[DFT-PBEsol] SnVN2F2 (space group Pm): volume = 12.3 Å³ per atom
[DFT-r2SCAN] Hf2CSi (space group Pmmn), at 3 GPa: volume = 15.4 Å³ per atom
[DFT-PBE] NaLi2H3 (space group P-3m1), +1% uniaxial strain along [11-20]: volume = 10.1 Å³ per atom
[rVV10] Y2Ge2Te5 (space group P-3m1), P-3m1 order with 29% unlike pairs: volume = 32.2 Å³ per atom
[MACE-MPA-0 (machine-learned potential)] polar orthorhombic hafnium(IV) oxide (space group Pca21), +0.5% uniaxial strain along [100]: volume = 11.3 Å³ per atom [lab value: unstrained HfO2 (P21/c): volume = 11.53 Å³/atom (diffraction)]
[PET-OMat-S (machine-learned potential)] ReIrCu2N6 (space group R-3), at 16 GPa: volume = 9.9 Å³ per atom
[LDA+SOC] ThAl2 (space group P6/mmm): volume = 22.3 Å³ per atom [lab value: volume = 23.13 Å³/atom (diffraction)]
[DFT-PBEsol] Ga3AlB2N6 (space group Cm), at 10 GPa: volume = 8.9 Å³ per atom
[DFT-PBEsol] ScGeSe2I (space group I-4m2): volume = 29.4 Å³ per atom
[DFT-PBE] InS (indium(II) sulfide) (space group Pnnm), +3.6% biaxial strain in the (100) plane: volume = 26.0 Å³ per atom [lab value: unstrained InS (Pnnm): volume = 23.29 Å³/atom (diffraction)]
[PET-OMat-S (machine-learned potential)] anatase-type tin(IV) oxide, +1% uniaxial strain along [001]: volume = 14.3 Å³ per atom [lab value: unstrained SnO2 (P42/mnm): volume = 11.92 Å³/atom (diffraction)]
[DFT-PBEsol] TiSiC2 (space group P63mc): volume = 11.6 Å³ per atom
[vdW-DF2] Ge3Sn3Si2 (space group Cm), at 1.5 GPa: volume = 30.9 Å³ per atom
[DFT-PBEsol] TiCo (space group Pm-3m): volume = 12.7 Å³ per atom
[MACE-MPA-0 (machine-learned potential)] Ti3Ag (space group Pm-3m): volume = 17.1 Å³ per atom [lab value: Ti3Ag (P4/mmm): volume = 17.31 Å³/atom (diffraction)]
[PET-MAD-S 1.6 (machine-learned potential)] Ti2W3 (space group Fmmm), -2.25% biaxial strain in the (010) plane: volume = 15.7 Å³ per atom
[PBE+D3] rock salt calcium monosulfide (space group Fm-3m), +0.75% biaxial strain in the (001) plane: volume = 23.2 Å³ per atom [lab value: unstrained CaS (Fm-3m): volume = 23.03 Å³/atom (diffraction)]
[DFT-r2SCAN] W2MoN3 (space group P-6m2): volume = 10.2 Å³ per atom
[DFT-PBE] In3Ga3Al2As8 (space group P3m1), +2.4% biaxial strain in the (0001) plane: volume = 26.9 Å³ per atom
[MACE-MPA-0 (machine-learned potential)] CoNiSn2 (space group Pmm2), -1.2% uniaxial strain along [100] (remark: doubtful: it relaxed to a cell whose proportions differ from the given one's by over 8%): volume = 16.9 Å³ per atom
[DFT-PBEsol] CaCo2O4 (space group Pnma): volume = 9.2 Å³ per atom
[DFT-PBEsol] spinel ZnCo2S4, +2% uniaxial strain along [001]: volume = 15.4 Å³ per atom
[PET-OMAD-S (machine-learned potential)] K2PbSnBr6 (space group P4/mmm), at 1 GPa: volume = 37.3 Å³ per atom
[DFT-PBE] GeSi7C8 (space group P3m1): volume = 10.7 Å³ per atom